B5N3PAs (Imm2), at 4 GPa / TASK / theoretical minimum direct energy gap: 0.833 eV
Sc4SeTe5 (R-3m) / r2SCAN+rVV10 / theoretical VBM–CBM gap: 0.5 eV
AgAlSe2O8 (No. 12) / DFT (PBEsol) / formation energy: -1.1 eV/atom
NaIrF6 (R-3) / r2SCAN meta-GGA (remark: doubtful: two programs disagree under PBEsol) / lattice parameter a: 5.182 Å / unit-cell edge length c: 14.88 Å; vs lab value: a = 5.37, c = 14.7 Å (powder XRD)
NaLiGa2Se4 (sodium lithium gallium selenide) (No. 82) / PET-OMAD-S+D3(BJ) (machine-learned potential) / stiffness matrix element C11: 63.54 GPa / stiffness matrix element C12: 30.08 GPa / stiffness matrix element C13: 32.92 GPa / stiffness matrix element C33: 27.77 GPa / stiffness matrix element C44: 15.21 GPa
RuIr7 (Fm-3m) / r2SCAN meta-GGA (remark: without LO-TO splitting) / ω_max(Γ): 202 1/cm
VB2F8 (C2/m) / HSE06+D3(BJ) / formation energy: -3.0 eV/atom
cesium tellurite (Cs2TeO3) (No. 150) / r2SCAN+D3(BJ) / static k value: 8
MAX-phase Ta2GaC, +2.4% uniaxial strain along [1-100], other dimensions held / r2SCAN meta-GGA / theoretical VBM–CBM gap: 0.0 eV
Nb-In compound Nb5In (No. 123) / r2SCAN meta-GGA / density of electronic states g(E) within roughly 0.2 eV on either side of the Fermi level: 0.751 states/eV per atom / unscreened plasma energy averaged over polarisation directions: 4.576 eV / in-plane Drude plasma frequency: 4.989 eV / Drude ħω_p (c-axis component): 3.608 eV / (ρλ)_avg over directions: 11.05 10⁻¹⁶ Ω m² / basal-plane ρλ: 9.487 10⁻¹⁶ Ω m²
BaSr3Ni4Si4 (barium strontium nickel silicide) (No. 107), at 1 GPa / N12 / density of electronic states g(E) within roughly 0.4 eV on either side of the Fermi level: 0.682 states/eV per atom
TaWMoAs3 (tantalum tungsten molybdenum arsenide) (No. 146) / DFT (PBEsol) / lowest zone-centre optic mode frequency (negative when imaginary): 119.2 1/cm
L12-ordered CoPd3 / HSEsol / net magnetization: 0.8 μ_B/atom; vs lab value: CoPd3 (alloy, Fm-3m): saturation moment per atom 0.85 μB (magnetic induction)
Na2AuCl (sodium gold chloride) (No. 225) / HSE06 hybrid DFT / volumetric mass density: 4.907 g/cc / mean nearest-neighbor separation: 3.128 Å / lattice parameter a: 7.223 Å / mean distance d_avg of the 8 nearest atoms from the Na site: 3.128 Å
Rh-Au-Zn compound RhAu2Zn3 (No. 123) / SOGGA / density of electronic states g(E) within roughly 0.4 eV on either side of the Fermi level: 0.268 states/eV per atom
L12 Co3Pt / HISS (remark: doubtful: the cell isn't fully relaxed) / mean atomic volume: 13 Å3/atom